NbTa₂K₃O₉ (space group P4/mmm), sheared by +2.25% between the [100] and [001] axes | r²SCAN | E(ε) − E(0): 2.119 meV per atom | shear component of the stress tensor: 2.375 GPa
CdLa₂Ge (space group Amm2) | PET-OMAD-S (machine-learned potential) | wavenumber of the lowest-lying optical phonon at the Brillouin zone centre (negative if imaginary): 44.04 cm-1
ordered Ga₀.₂₅Al₀.₇₅N (space group P4̄3m), ε_biax = +2% in the (001) plane | WC | E(ε) − E(0): 6.618 meV per atom | direction-averaged in-plane stress σip (positive for tension): 4.916 GPa
ordered AlP₀.₅As₀.₂₅Sb₀.₂₅ (space group Cm), +3% [010] uniaxial strain | LDA | hole effective mass (harmonic mean over directions): 0.231 m_e
ordered In₀.₅GaAl₀.₅O₃ (space group R3) | AM05 | CBM effective mass: 0.24 m_e
BiPd (space group Cmc21), +0.5% uniaxial strain along [100] | PBE | cell parameter a: 8.968 angstrom | lattice parameter b: 7.304 angstrom | cell length c: 10.75 angstrom | ρ: 11.91 g/cm3 | average nearest-neighbor distance ⟨dNN⟩: 2.902 angstrom | shortest Bi–X distance (X in the first shell): 2.887 angstrom; vs measured: BiPd (Cmc21): a = 8.707, b = 7.203, c = 10.662 Å (diffraction, on the paper's own axes); unstrained BiPd (sobolevskite, P63/mmc): density = 11.88 g/cm³ (X-ray density)
AgNb₃ (space group Pm3̄m) | PET-OMat-S (machine-learned potential) | wavenumber of the lowest-lying optical phonon at the Brillouin zone centre (negative if imaginary): 136.1 cm-1
NbLaBa₂O₆ (space group C2/m), ε_biax = -2.4% in the (001) plane | PBEsol | CBM effective mass: 0.79 m_e
Sn₃CuHf₅ (space group P6₃/mcm), ε_biax = +2% in the (0001) plane | PBEsol | D(E) averaged from about 0.4 eV below to about 0.4 eV above EF: 0.719 states/eV per atom | E(ε) − E(0): 13.91 meV per atom | direction-averaged in-plane stress σip (positive for tension): 5.337 GPa
ZnSe, ε_biax = +2.4% in the (001) plane | WC | computed band gap: 1.1 eV; vs measured: unstrained ZnSe (zincblende, F-43m): band gap = 2.7 eV (298 K)
GaLu₄LiS₈ (space group F4̄3m) | PET-OMat-S (machine-learned potential) | Voigt–Reuss–Hill shear modulus: 25.26 GPa | VRH Young's modulus: 65.81 GPa | stiffness matrix element C11: 84.59 GPa | stiffness matrix element C12: 41.06 GPa | stiffness matrix element C44: 27.90 GPa
BaSb₂O₆ (space group P3̄1m), ε_biax = -2.4% in the (112̄0) plane | HSE06@PBE | computed minimum direct band gap: 4.825 eV
ordered In₀.₂₅Ga₀.₇₅Sb (space group P3m1) | PBE | E_form: -0.1 eV per atom
PdPt₃Ni₂Si₃ (space group Amm2) | r²SCAN | D(E) averaged from about 0.2 eV below to about 0.2 eV above EF: 0.212 states/eV per atom
Rh2O3(II)-type In₂O₃, (001) plane strained biaxially by +1.5%, remaining dimensions unchanged | PBE0@PBE | computed minimum direct band gap: 2.925 eV; vs measured: unstrained In2O3 (Ia-3): band gap = 2.6 eV
NiPtFe₆ (space group P4/mmm), ε_biax = -1% in the (001) plane | PET-OMat-S (machine-learned potential) (remark: doubtful: it relaxed to a cell whose proportions differ from the given one's by over 8%) | E(ε) − E(0): 0.617 meV per atom | direction-averaged in-plane stress σip (positive for tension): -0.801 GPa
VTaC (space group P3m1) | PET-OMat-S (machine-learned potential) | stiffness matrix element C44: 72.58 GPa | Poisson's ratio νH in the Hill approximation: 0.312 | vL (polycrystal): 5.663 km s⁻¹ | shear sound speed (polycrystalline): 2.959 km s⁻¹ | Debye temperature from elastic wave velocities: 425.0 K
Hg4S3Se (space group P3m1) | PBE | ρ: 7.249 g/cm3 | average nearest-neighbor distance ⟨dNN⟩: 2.613 angstrom | cell parameter a: 4.291 angstrom | cell length c: 28.08 angstrom | average of the 4 shortest interatomic distances from the Hg site: 2.630 angstrom
TaYC₂ (space group R3̄m) | r2SCAN+SOC | volume: 13 Å³/atom
ordered MnSe₀.₅Te₀.₅ (space group P6̄m2) | revPBE | highest spin moment of any atom: 4.063 Bohr magnetons
InB5N3P3 (space group P-6m2) | PET-OMat-S (machine-learned potential) (remark: doubtful: it includes the strain energy of another functional's geometry) | E_form: 0.5 eV per atom
Cu2BiSbS4 (space group P21/m) | PBE | volume: 22 Å³/atom
PbCdSe₂ (space group R3̄m) | LDA | computed minimum direct band gap: 0.688 eV
AlInO₃ (space group R3c) | HSE06 | computed band gap: 3.9 eV